First-principles data

crystal & space group & system & method & remark & result & lab value \\
\hline
tetragonal NiFeMn2 & I-4m2, #119 & - & DFT-PBEsol & doubtful & net spin moment 0.5 μB per atom & - \\
monoclinic Ag4Pt7 & C2/m, #12 & (001) surface, 6.7 Å film & DFT-PBEsol & - & D(E) averaged from about 0.2 eV below to about 0.2 eV above E_F 1.085 states/eV per atom & - \\
orthorhombic Mo6W5V & Immm, #71 & - & hybrid DFT (HSE06) & doubtful: it includes the strain energy of another functional's geometry & E_f -0.1 eV per atom & - \\
trigonal W2NaRb3O8 & P-3m1, #164 & vanadium at the tungsten position, 1 in 6 & vdW-DF-cx & - & net spin magnetisation per cell 1 μB; maximum local spin moment 0.417 μB & - \\
rhombohedral strontium iodide (SrI2) & R-3m, #166 & 2D sheet, 2 layers & rVV10 & - & cleavage energy E_cl 0.2 J/m^2 & - \\
orthorhombic Si3CGe2 & C2221, #20 & neutral vacant silicon site (next to 1 C), 24-atom cell, from the pure elements & MACE-MPA-0 (machine-learned potential) & - & E_f 1.2 eV & - \\
BaCa3Pd & - & (10-10) film, about 14 Å thick (on the ordered crystal's own axes), with Eu for the outermost Ba & HISS & - & WF 2.8 eV & - \\
tetragonal InPd4PtGe & P4/mmm, #123 & - & DFT (r2SCAN) & - & length of lattice vector a 4.012 Å; c 7.028 Å & - \\
B2 cobalt aluminide & Pm-3m, #221 & cadmium at the aluminum position, 1 in 16 & r2SCAN+SOC & - & substitutional energy 2.7 eV & - \\
NbMo2S5Se & Cm & - & r2SCAN+D3(BJ) & - & E_f -1.1 eV per atom & - \\
orthorhombic Bi2Ca2O7 & Imma, #74 & titanium at the bismuth position (site 2 of 2), 1 in 8 & DFT (r2SCAN) & - & theoretical occupied-unoccupied gap 0.027 eV & - \\
1T-ZrS2 & P-3m1 & - & PET-OMat-S+D3(BJ) (machine-learned potential) & - & compression modulus 41 GPa & bulk modulus 32.7 GPa (powder, synchrotron XRD without pressure medium) \\
Sn3Ge5Se8 & Cm & - & PBE0 & - & theoretical band-gap energy 2.0 eV & - \\
Sr2Pt3Al4Ge & P-4m2 & Pb substituting for Ge, 1 in 4 & r2SCAN+SOC & - & D(E) averaged from about 0.4 eV below to about 0.4 eV above E_F 0.454 states/eV per atom & - \\
MgSc4Ir2Cu & R-3m & neutral Sc vacancy (next to 1 Cu, 4 Ir, 3 Mg and 6 Sc), 32-atom cell, from the pure elements & MACE-MPA-0 (machine-learned potential) & - & E_f 0.9 eV & - \\
monoclinic Ge2Si9C & Cm, #8 & gallium at the silicon position (site 3 of 5), 1 in 36 & BLYP & doubtful: the k-points may have missed a band edge, or a crossing of bands & theoretical largest spacing between adjacent energy levels near the Fermi level 0.501 eV & - \\
tetragonal vanadium(III) oxyfluoride (VOF) & P41212, #92 & (001) surface, 6.1 Å film & DFT (r2SCAN) & - & valence band maximum below the vacuum level 4.2 eV & - \\
monoclinic Nb4Ta2CN5 & C2/m, #12 & (100) surface, 5.6 Å film & PET-OMAD-S (machine-learned potential) & - & surface energy γ 2.3 J/m^2 & - \\
trigonal CuNi3Ti2 & P-3m1, #164 & neutral vacant copper site, 36-atom cell & DFT-PBEsol & - & D(E) averaged from about 0.4 eV below to about 0.4 eV above E_F 0.883 states/eV per atom & - \\
tetragonal Ga2CoIr & P4/mmm, #123 & - & DFT (LDA) & doubtful: it includes the strain energy of another functional's geometry & E_f -0.4 eV per atom & - \\
cubic BiNiBa2O6 & Fm-3m, #225 & manganese at the nickel position, 1 in 4 & DFT-PBEsol & - & substitutional energy -3.5 eV & - \\
YFe4P11Se & Cm & - & DFT (r2SCAN) & - & length of lattice vector a 11.03 Å; unit-cell parameter b 7.811 Å; c 7.812 Å & - \\
L21 AlFeCo2 & - & zinc at the aluminum position, 1 in 8 & r2SCAN+rVV10 & - & substitutional energy 1.5 eV & - \\
tetragonal KCs3Te2Cl8I4 & P-4m2, #115 & - & DFT (r2SCAN) & - & electron effective mass 0.44 m_e & - \\
rhombohedral ordered PdGa0.25Al0.75 & R3, #146 & neutral vacant palladium site (13-fold site), 32-atom cell, from the pure elements & r2SCAN+rVV10+SOC & doubtful: it includes the strain energy of another functional's geometry & E_f 2.3 eV & - \\
Cu2Ag2TeO6 & - & (010)-oriented slab, about 9 Å thick (on the ordered crystal's own axes), with Cr for the outermost Cu & DFT (r2SCAN) & - & theoretical band-gap energy 0.0 eV & - \\
In2Ga2STe5 & Cm & (010) surface, 6.2 Å film & optPBE-vdW & doubtful: the cells may differ in a second way, such as a distortion that only some of them made, so their differences needn't come from the stated change & E_vac − E_CBM 4.2 eV & - \\
tetragonal Au2Sc2Mg & P4/mbm, #127 & (100) surface, 7.6 Å film & MS-B86bl & - & theoretical band-gap energy 0.0 eV & - \\
SnCu2Cl6 & - & 2D sheet & r2SCAN+D3(BJ)-ATM & - & valence band maximum below the vacuum level 6.0 eV & - \\
hexagonal La3CaTe4 & P63/mmc, #194 & - & hybrid DFT (HSE06) & - & compression modulus 52 GPa & - \\
orthorhombic Pt2NiCo21 & Immm, #71 & - & EAM (force field) & - & compression modulus 179 GPa & - \\
4H-silver iodide & - & 2D sheet, 2 layers & DFT (LDA) & - & valence band maximum below the vacuum level 5.8 eV & - \\